Simulation summary

rhombohedral RhKF₆ (R3̄, rhombohedral), P = 15 GPa / MS0 / magnetic moment per atom 0.2 μ_B/atom
hexagonal ZnEuSi (P6₃/mmc, hexagonal) / HSE06 hybrid DFT / magnetic moment per atom 2.3 μ_B/atom
cubic AlPt₂V (Fm3̄m, cubic), at the lattice parameters of VNi₂Al / rSCAN / magnetic moment per atom 0.6 μ_B/atom
cubic RhTi₃ (Fm3̄m, cubic) / r2SCAN meta-GGA (remark: not the ground state; doubtful: the cells may be in different spin or electronic states, so their differences needn't come from the stated change) / magnetic moment per atom 0.7 μ_B/atom
orthorhombic FeF₄ (Cmmm, orthorhombic), uniaxial strain ∥ [100]: +1.5%, transverse dimensions constant / r2SCAN meta-GGA (remark: not the ground state) / magnetic moment per atom 0.0 μ_B/atom
tetragonal NiPtCo₂Cu₂ (P4/mmm, tetragonal) / OFR2 / magnetic moment per atom 0.7 μ_B/atom
tetragonal PtMn₂Ge (P4/mmm, tetragonal) / WC (remark: doubtful: the result may owe much to the strain of another method's geometry) / magnetic moment per atom 1.5 μ_B/atom
rhombohedral MoLa₃O₆ (R3̄, rhombohedral) / optB88-vdW (remark: not the ground state) / magnetic moment per atom 0.2 μ_B/atom
tetragonal Al₂Pt₅Gd (I4/mmm, tetragonal) / r2SCAN meta-GGA / magnetic moment per atom 0.9 μ_B/atom
orthorhombic IrAgNiCo (Pmm2, orthorhombic), -1% [010] uniaxial strain / MS-PBEl / magnetic moment per atom 0.9 μ_B/atom
NaLaVO4 (P4/nmm), -2.25% uniaxial strain along [001] / HSE06 hybrid DFT (remark: not the ground state) / magnetic moment per atom 0.1 μ_B/atom
L12 Pt₃Mn, +1.6% isotropic strain within the (110) plane / HSE06 hybrid DFT / magnetic moment per atom 1.3 μ_B/atom [measured: Pt3Mn (Pm-3m): net moment 1.01 μB/atom (give or take 0.08, on a bulk sample)]
cubic GaCoMn₂ (F4̄3m, cubic), +2.4% isotropic strain within the (001) plane / r2SCAN meta-GGA / magnetic moment per atom 2.0 μ_B/atom [measured: unstrained GaCoMn2 (F-43m): saturation moment per atom 0.495 μB (polycrystal, 5 K, SQUID)]
Ta5Fe (P4/mmm), -2.4% biaxial strain in the (100) plane / DFT (PBEsol) / magnetic moment per atom 0.1 μ_B/atom
tetragonal Ag₈Mo (I4/mmm, tetragonal) / r2SCAN meta-GGA / magnetic moment per atom 0.4 μ_B/atom
Mn4Pd4Ge (I4/mmm) / r2SCAN+rVV10 (remark: not the ground state) / magnetic moment per atom 1.9 μ_B/atom